First-principles data

half-Heusler NiSbSc | PET-OMAD-S (machine-learned potential) | arithmetic mean of the Voigt and Reuss shear moduli 62.88 GPa | modulus of elasticity (Hill average) 158.0 GPa | elastic stiffness constant C$_{11}$ 197.1 GPa | elastic stiffness constant C$_{12}$ 63.74 GPa | elastic stiffness constant C$_{44}$ 60.49 GPa | isotropic Poisson ratio (VRH) 0.257
brucite H$_{2}$MgO$_{2}$ | PBEsol+D3(BJ) | conduction-band effective mass 0.49 m_0
Hf$_{2}$N$_{3}$Ti [No. 164], keeping the Hf$_{2}$TiC$_{3}$ lattice | PBEsol | electronic DOS in a window of about ±0.2 eV centered on the Fermi energy 0.367 states/eV per atom | direction-averaged ω$_{p}$ 6.945 eV | in-plane Drude plasma frequency 7.069 eV | bare c-axis plasma frequency ω$_{p}$,c 6.691 eV | orientationally averaged ρλ figure of merit 8.005 10⁻¹⁶ Ω m² | product of resistivity and electron mean free path in the ab plane 7.437 10⁻¹⁶ Ω m²
TaNbC [P-3m1], 2 + 2 superlattice | PBEsol | bulk modulus B 253 GPa
Cu$_{2}$TaTi [No. 47] | PBEsol | electronic DOS in a window of about ±0.2 eV centered on the Fermi energy 0.937 states/eV per atom | Fermi-surface average of v$_{F}$ 4.015 10⁵ m/s | arithmetic mean of the Voigt and Reuss shear moduli 54.30 GPa | modulus of elasticity (Hill average) 147.0 GPa | direction-averaged ω$_{p}$ 6.202 eV | orientationally averaged ρλ figure of merit 6.543 10⁻¹⁶ Ω m²
CsK$_{2}$Sb [No. 225], 6 GPa | PBEsol | minimum optical phonon frequency ω$_{min}$ at the Γ point (imaginary modes negative) 80.43 cm-1 | direction-averaged lattice contribution to the thermal conductivity at 300 K 1.681 W m-1 K-1 | mean phonon thermal conductivity κ$_{ph}$ at 300 K, excluding phonon-isotope scattering 1.690 W m-1 K-1
AlCu$_{2}$Ru [No. 216] | r2SCAN (remark: doubtful) | electronic DOS in a window of about ±0.2 eV centered on the Fermi energy 0.343 states/eV per atom
zinc-blende BP | HSE06 | calculated min. direct gap 4.389 eV; vs observed: BP (F-43m): smallest direct gap 4.25 eV (film, photo- and electroreflectance)
CsCl-type RuZr, (001) in-plane biaxial strain of +3%, no out-of-plane cell relaxation | r2SCAN | ρλ along the c-axis 19.52 10⁻¹⁶ Ω m² | E(ε) − E(0) 42.06 meV atom⁻¹ | average in-plane normal stress (+ tensile, − compressive) 12.26 GPa
ordered Ga$_{0.5}$Al$_{0.5}$P [No. 115] | PBEsol | elastic stiffness constant C$_{33}$ 131.3 GPa | elastic stiffness constant C$_{44}$ 62.83 GPa | isotropic Poisson ratio (VRH) 0.260 | empirically estimated Vickers hardness 7.427 GPa | longitudinal sound velocity v$_{l}$ (polycrystalline) 6.831 km/s | transverse acoustic velocity v$_{T}$ in polycrystalline form 3.892 km/s
Ag$_{2}$CuRu [No. 156] | PET-OMat-S (machine-learned potential) | elastic stiffness constant C$_{44}$ 31.79 GPa | isotropic Poisson ratio (VRH) 0.348 | longitudinal sound velocity v$_{l}$ (polycrystalline) 4.417 km/s | transverse acoustic velocity v$_{T}$ in polycrystalline form 2.132 km/s | elastic-constant Debye temperature T$_{D}$ 287.8 K
tetragonal H$_{2}$Mg, 5 GPa | PW91 | mean atomic volume 9.3 A^3/atom; vs observed: H2Mg (P42/mnm) at ambient pressure: volume 10.27 Å³/atom (diffraction)
D022 Al$_{3}$Ti, 6 GPa | PBEsol | elastic-constant Debye temperature T$_{D}$ 719.7 K; vs observed: Al3Ti (I4/mmm) at ambient pressure: Debye temperature 681 K (single crystal, 295 K, from elastic constants, ultrasonic velocities)
2H-CSi [No. 186], -1% biaxial strain parallel to (10$\bar{1}$0) | PET-OMat-S+D3(BJ) (machine-learned potential) | mean atomic volume 10.1 A^3/atom; vs observed: unstrained CSi (P63mc): volume 10.34 Å³/atom (diffraction)
T2-Al$_{2}$C$_{2}$Mg, [11$\bar{2}$0] axis strained uniaxially by -1% | PET-OMat-S (machine-learned potential) | mean atomic volume 11.5 A^3/atom; vs observed: unstrained Al2C2Mg (P-3m1): volume 11.49 Å³/atom (298 K, diffraction)
hcp Ti, 1.5 GPa | AM05 | mean atomic volume 16.7 A^3/atom; vs observed: Ti (P63/mmc) at ambient pressure: volume 17.64 Å³/atom (diffraction)